- spinel CuRh₂S₄: revTPSS net spin moment 0.0 μB per atom
- L12 Pt₃Sc (Pm3̄m): PET-MAD (a learned potential that was trained on r²SCAN), at its own relaxed structure and not DFT's formation enthalpy -1.1 eV atom⁻¹ [expt.: formation enthalpy = -380 kJ/mol]
- GdC2 (I4/mmm): r²SCAN+D3 volume per atom 14 Å³ per atom
- orthorhombic FeLuO₃: r²SCAN+D4 spin magnetic moment μS on the iron atom 3.79 Bohr magnetons [expt.: FeLuO3 (P63cm): ordered moment = 2.84 μB (for Fe, 6 K, neutron diffraction)]
- hedenbergite (CaFeO₆Si₂): PBE0, Reuss's bound, as under hydrostatic pressure incompressibility 101 GPa [expt.: bulk modulus = 119 GPa (hedenbergite, powder, isothermal, pressure derivative assumed 4, static compression)]
- rutile GeO2 (P42/mnm): BLYP unit-cell parameter a 4.537 angstrom, c lattice constant 2.925 angstrom [expt.: a = 4.396 Å (298 K, X-ray powder diffraction)]
- CdI2-type GeI₂ (P3̄m1): RPBE (remark: it relaxed far from the starting structure) computed minimum vertical gap between the valence and conduction bands 2.51 eV [expt.: band gap = 2.59 eV (optical measurement)]
- Ba₂O₁₈Te₃V₄ (C2/c): revPBE+D3 formation enthalpy -2.0 eV atom⁻¹